At the r²SCAN level, FePdPt2 (space group P4/mmm) (+1.5% uniaxial strain along [110]) (remark: without LO-TO splitting) shows a top optical phonon of 215 cm-1.

At the PET-OMat-S (machine-learned potential) level, tetragonal Ba2CoAuN (space group P4/mmm, No. 123) (remark: without LO-TO splitting) shows a top optical phonon of 719 cm-1.

According to PBEsol, tetragonal Cs2SeCl4Br2 (space group I4/mmm, No. 139) (biaxial ε∥ = -3%, (001) plane) (remark: without LO-TO splitting) has a top optical phonon of 264 cm-1.

At the PET-OMat-S (machine-learned potential) level, orthorhombic Ta4Pd5Pt (space group Cmmm, No. 65) (remark: without LO-TO splitting) shows a top optical phonon of 193 cm-1.

In the lab, ZrGeO4 (I41/a) shows a highest zone-centre phonon of 802 cm⁻¹ (powder, Raman spectroscopy). According to PBEsol, orthorhombic zirconium orthogermanate (space group Cmmm, No. 65) (remark: without LO-TO splitting) has a top optical phonon of 781 cm-1.

At the r²SCAN level, monoclinic Hg2Ge2P3Sb (space group C2, No. 5) (constrained to the Hg2Ge2P3As lattice) (remark: without LO-TO splitting) shows a top optical phonon of 392 cm-1.

According to r²SCAN, monoclinic Ba6S5Te (space group C2/m, No. 12) (shear strain of +6.75% between the [001] and [010] directions) (remark: without LO-TO splitting) has a top optical phonon of 221 cm-1.

At the PBEsol level, orthorhombic InAlBSb3 (space group Pmn2_1, No. 31) (remark: without LO-TO splitting) shows a top optical phonon of 522 cm-1.

According to rev-vdW-DF2, rhombohedral Sb2Se2Te (space group R-3m, No. 166) (pressure: 6 GPa) (remark: without LO-TO splitting) has a top optical phonon of 205 cm-1.

Experiment gives Ca3P2O8 (R-3m) a highest zone-centre phonon of 1095 cm⁻¹ (powder, Raman). According to r²SCAN, monoclinic Ca3P2O8 (space group C2/m, No. 12) (remark: without LO-TO splitting) has a top optical phonon of 1097 cm-1.

According to PET-OMAD-S (machine-learned potential), Ca2Al3 (space group Fdd2) (remark: without LO-TO splitting) has a top optical phonon of 347 cm-1.

According to PBEsol, cubic Ti3PtN (space group Pm-3m, No. 221) (remark: without LO-TO splitting) has a top optical phonon of 687 cm-1.

According to PBEsol, Ru2Ni3Ag (space group P4/mmm) (remark: without LO-TO splitting) has a top optical phonon of 262 cm-1.

At the PBEsol level, monoclinic Cd3SSeTe (space group Cm, No. 8) (remark: without LO-TO splitting) shows a top optical phonon of 266 cm-1.

According to PBEsol, rhombohedral YWN3 (space group R3c, No. 161) (pressure: 10 GPa) (remark: without LO-TO splitting) has a top optical phonon of 1022 cm-1.

According to SevenNet-0 (machine-learned potential), monoclinic TaAsS (space group P2_1/c, No. 14) (remark: doubtful: it relaxed to a cell whose proportions differ from the given one's by over 8%; without LO-TO splitting) has a top optical phonon of 312 cm-1.